{"compound": "KAcCl4", "space_group": "P4/mmm, tetragonal", "method": "GGA-PBEsol", "mean atomic volume [Å^3/atom]": 29.7}
{"compound": "orthorhombic indium vanadate", "system": "under an applied pressure of 5 GPa", "method": "r²SCAN", "mean atomic volume [Å^3/atom]": 12.8, "observed": "InVO4 (Cmcm) at ambient pressure: volume = 13.53 Å³/atom (diffraction)"}
{"compound": "TiPtPb", "space_group": "F-43m, cubic", "method": "EAM (force field)", "mean atomic volume [Å^3/atom]": 23.6}
{"compound": "HfAg", "space_group": "P4/nmm, tetragonal", "method": "rSCAN", "mean atomic volume [Å^3/atom]": 19.2}
{"compound": "ordered Ta0.5Nb0.5O2", "space_group": "Pmn2_1, orthorhombic", "system": "under an applied pressure of 20 GPa", "method": "GGA-PBEsol", "mean atomic volume [Å^3/atom]": 10.6}
{"compound": "Pt3Ni4Cu", "space_group": "I4/mmm, tetragonal", "system": "under an applied pressure of 15 GPa", "method": "EAM (force field)", "mean atomic volume [Å^3/atom]": 11.3}
{"compound": "LaScWO6", "space_group": "P312, trigonal", "method": "GAM", "mean atomic volume [Å^3/atom]": 14.3}
{"compound": "FeCoPb", "space_group": "P63/mmc", "method": "r²SCAN", "mean atomic volume [Å^3/atom]": 15.6}